| crystal | symmetry | system | functional | remark | result | experiment |
|---|---|---|---|---|---|---|
| monoclinic Lu2ScZrP4 | P2/m, no. 10 | - | PET-OMAD-S (machine-learned potential) | - | K0 97 GPa | - |
| cubic HfAuAl | F-43m, no. 216 | - | HLE17 | - | electron band mass 0.27 m0 | - |
| monoclinic SnPt3O8 | C2/m, no. 12 | - | r²SCAN | - | density 10.31 g/cm3; mean distance to the closest neighbouring atom 2.012 Å; lattice constant a 9.145 Å; lattice constant b 6.371 Å; lattice constant c 6.476 Å; conventional-cell β 134.8 ° | - |
| orthorhombic TaW3Mo4 | Pmm2, no. 25 | - | PBEsol | - | K0 283 GPa | - |
| orthorhombic Ta4AgPd5 | Cmmm, no. 65 | - | HSE12 | - | computed band-gap energy 0.00 eV | - |
| tetragonal Cd4SSeTe2 | I-42m, no. 121 | - | PBEsol | - | single-crystal elastic constant C33 58.71 GPa; single-crystal elastic constant C44 20.14 GPa; Voigt-Reuss-Hill Poisson ratio ν_VRH 0.360; longitudinal sound velocity vl (polycrystalline) 3.467 km s⁻¹; vt (polycrystal) 1.621 km s⁻¹; θD from the mean sound velocity 174.8 K | - |
| In2Al5P4As3 | R3m | - | HSE06 | - | computed band-gap energy 1.38 eV | - |
| tetragonal ordered Ge0.125Si0.875 | P-4m2, no. 115 | - | PBEsol | - | softest optical mode frequency at q = 0 (negative if unstable) 101.2 cm⁻¹; mean phonon thermal conductivity κph at a temperature of 300 K 54.33 W/(m·K); lattice contribution to the thermal conductivity normal to the c axis at room temperature 59.93 W/(m·K); lattice thermal conductivity parallel to c (300 K) 43.13 W/(m·K); isotopically pure lattice thermal conductivity κ_pure at room temperature, averaged over x, y and z 59.05 W/(m·K) | - |
| HfSi | Cmcm | on the lattice of TiSi | r2SCAN+SOC | - | average DOS within approximately ±0.2 eV of the Fermi level 0.208 states/eV per atom; mean Fermi speed 5.909 10⁵ m/s | - |
| rhombohedral Li2MgZnN2 | R3m, no. 160 | - | PBEsol | - | softest optical mode frequency at q = 0 (negative if unstable) 199.5 cm⁻¹; relative permittivity εr (electronic contribution, averaged over directions) 5.940; directionally averaged long-wavelength refractive index 2.437 | - |
| tetragonal CuTe | P42/mnm, no. 136 | - | r²SCAN | without LO-TO splitting | highest optical phonon frequency at Γ 207 cm⁻¹ | - |
| trigonal AlSiO3 | P-31m, no. 162 | - | r²SCAN | - | low-frequency dielectric constant 6.9 | - |
| orthorhombic SiTe | Cmc21, no. 36 | -2% biaxial strain in the (010) plane | r2SCAN+D3(BJ) | - | energy difference ΔE with respect to the unstrained lattice 7.560 meV/atom; average in-plane stress (tensile positive) -2.173 GPa | - |
| monoclinic CdZn5STe4Se | Cm, no. 8 | - | Stillinger-Weber (force field) | - | GH 27.28 GPa; modulus of elasticity (Hill average) 72.17 GPa; maximum phonon frequency at Γ (simulation cell) 409.5 cm⁻¹; energy relative to the composition-weighted average of CdZn5SSe5 and CdZn5STe5 in their Cm forms 11.85 meV/atom; Voigt-Reuss-Hill Poisson ratio ν_VRH 0.323; longitudinal sound velocity vl (polycrystalline) 4.361 km s⁻¹ | - |
| tetragonal NiGe2 | I4/mcm, no. 140 | - | PBEsol | - | intrinsic resistivity at 300 K 20.0 μΩ·cm | - |
| monoclinic BaMnSO | P21/m, no. 11 | +1% biaxial strain in the (010) plane | r2SCAN+rVV10 | - | net magnetic moment μ 0.00 Bohr magnetons per atom | - |
| tetragonal InSc2Zr | P4/mmm, no. 123 | - | PET-MAD-S 1.6 (machine-learned potential) | - | single-crystal elastic constant C44 62.06 GPa; Voigt-Reuss-Hill Poisson ratio ν_VRH 0.288; longitudinal sound velocity vl (polycrystalline) 4.414 km s⁻¹; vt (polycrystal) 2.410 km s⁻¹; θD from the mean sound velocity 281.1 K | - |
| tetragonal NbPdGa | I4mm, no. 107 | - | HSE06 | - | computed band-gap energy 0.00 eV | - |
| hexagonal HfTi5N6 | P-6m2, no. 187 | - | PET-MAD-S 1.6 (machine-learned potential) | - | GH 187.3 GPa; modulus of elasticity (Hill average) 451.2 GPa; single-crystal elastic constant C11 534.9 GPa; single-crystal elastic constant C12 124.0 GPa; single-crystal elastic constant C13 90.86 GPa; single-crystal elastic constant C33 608.6 GPa | - |
| tetragonal HfGeO4 | I-4m2, no. 119 | - | r²SCAN | - | computed band-gap energy 3.64 eV | - |
| Mo2Ge | P-31m | - | PET-MAD-S 1.6 (machine-learned potential) | - | volume 18.8 A^3/atom | - |
| CdMg3S2Te2 | Pm | +1.5% biaxial strain in the (001) plane, other dimensions held | rVV10 | - | computed minimum direct band gap 0.793 eV | - |
| monoclinic Pb2Sn2Se2TeS | Cm, no. 8 | +1.6% uniaxial strain along [010] | PBEsol | - | energy difference ΔE with respect to the unstrained lattice 1.257 meV/atom; stress along the uniaxial loading direction (positive for tension) 0.905 GPa | - |
| rhombohedral SrNbO3 | R-3c, no. 167 | - | HSE06 | doubtful: it includes the strain energy of another functional's geometry | formation enthalpy -2.88 eV atom⁻¹ | - |
| PtTe2 | P-3m1 | - | rMS-RPBEl | - | volume 24.7 A^3/atom | volume 24.43 Å³/atom (diffraction) |
| La4ZrPb3O4 | I4mm | - | HSE12s+SOC | - | average DOS within approximately ±0.4 eV of the Fermi level 0.247 states/eV per atom | - |
| trigonal InB2P2Sb | P3m1, no. 156 | - | HSE06 | doubtful | computed minimum direct band gap 0.216 eV | - |
| rhombohedral Ge2SnN4 | R3m, no. 160 | - | PBEsol | without LO-TO splitting | highest optical phonon frequency at Γ 841 cm⁻¹ | - |
| CuAu-ordered CuInS2 | - | -1.5% biaxial strain in the (110) plane | HSE06 | - | computed minimum direct band gap 1.174 eV; energy difference ΔE with respect to the unstrained lattice 2.211 meV/atom; average in-plane stress (tensile positive) -1.107 GPa | unstrained CuInS2 (I-42d): band gap 1.53 eV (bulk) |
| tetragonal ordered AlP0.5Sb0.5 | P-4m2, no. 115 | +2% biaxial strain in the (110) plane | B3LYP | - | computed minimum direct band gap 1.811 eV | - |
| tetragonal ZrAuIn2 | P4/mmm, no. 123 | - | rev-vdW-DF2 | - | formation enthalpy -0.39 eV atom⁻¹ | - |
| LaNbSe4 | C2/c | - | r²SCAN | - | volume 26.9 A^3/atom | - |